{"formula": "2H-WSe2", "xc": "DFT (LDA)", "average volume per atom [Å³ per atom]": 20, "experiment": "volume 20.15 Å³/atom (diffraction)"}
{"formula": "IrRuO4", "sg": "Cmmm, No. 65", "case": "(100) in-plane biaxial strain of -0.75%", "xc": "DFT-r2SCAN", "maximum distance from Ru to its first-shell neighbors [Å]": 1.973, "(100) out-of-plane strain [%]": 0.427}
{"formula": "Sn3S4Se2", "case": "sheet", "xc": "DFT-PBEsol", "remark": "doubtful", "CBM depth below vacuum [eV]": 5.1}
{"formula": "Cu5Ca", "sg": "P6/mmm, No. 191", "case": "(11-20) in-plane biaxial strain of +1%", "xc": "DFT-PBEsol", "a-axis length [Å]": 5.033, "c-axis length [Å]": 4.020, "ρ [g/cm3]": 6.809, "average nearest-neighbor distance [Å]": 2.541, "shortest Cu–X distance (X in the first shell) [Å]": 2.469, "maximum distance from Cu to its first-shell neighbors [Å]": 2.517, "experiment": "unstrained Cu5Ca (hP6, P6/mmm): a = 5.09 Å"}
{"formula": "TiV2NbS8", "sg": "Pm", "xc": "DFT-PBEsol", "remark": "doubtful: the result may have an error that comes from the set-up or the analysis", "average S-site bond length (first coordination sphere) [Å]": 2.346}
{"formula": "GaAlNBi", "sg": "Pmm2, No. 25", "xc": "DFT-PBE", "remark": "without LO-TO splitting", "highest-frequency Γ mode without LO–TO splitting [cm⁻¹]": 710}
{"formula": "GaIn2PAs2", "sg": "Imm2, No. 44", "case": "(100) in-plane biaxial strain of +1.5%", "xc": "MACE-MPA-0 (machine-learned potential)", "softest optical mode frequency at q = 0 (negative if unstable) [cm⁻¹]": 57.59}
{"formula": "Na2ReCl6", "sg": "R-3, No. 148", "case": "fixed ReAg2Cl6 cell", "xc": "HSE06@PBE", "magnetic moment [Bohr magnetons per atom]": 0.3}
{"formula": "ZrNbN2", "sg": "P-6m2", "case": "-0.5% biaxial strain in the (0001) plane", "xc": "MACE-MPA-0 (machine-learned potential)", "remark": "without LO-TO splitting", "highest-frequency Γ mode without LO–TO splitting [cm⁻¹]": 618}
{"formula": "GaInY2O6", "sg": "P-6m2, No. 187", "xc": "DFT-PBE", "average volume per atom [Å³ per atom]": 14}
{"formula": "SnGeSe2", "case": "sheet, biaxial strain ε∥ = +1%", "xc": "PBEsol+SOC", "remark": "doubtful", "CBM depth below vacuum [eV]": 3.8}
{"formula": "Ni6CoPt", "sg": "P4/mmm, No. 123", "xc": "LAK", "D(E) averaged from about 0.2 eV below to about 0.2 eV above EF [states/eV per atom]": 0.932, "spin polarization ratio near the Fermi energy [%]": -68.72, "largest on-site spin moment [Bohr magnetons]": 2.071}